Task: estimate the DD-r2SCANH result for ClGeH3 (Cmc21) (at a pressure of 4 GPa).
Answer: calculated energy gap 7.14 eV

Task: estimate the DFT-PBEsol result for Fe3Ru5 (P2/m).
Answer: calculated energy gap 0.00 eV

Task: estimate the DFT-HSE06 result for BiS2 (C2/c).
Answer: calculated energy gap 1.12 eV
Experimentally, BiS2 (monoclinic high-pressure phase, C2/m) has a band gap of 1.1 eV (powder, UV-Vis-NIR spectroscopy).

Q: What does DFT-HSE06 give for BaBi2Ca4O2 (Pmm2)?
A: The calculated energy gap is 0.93 eV.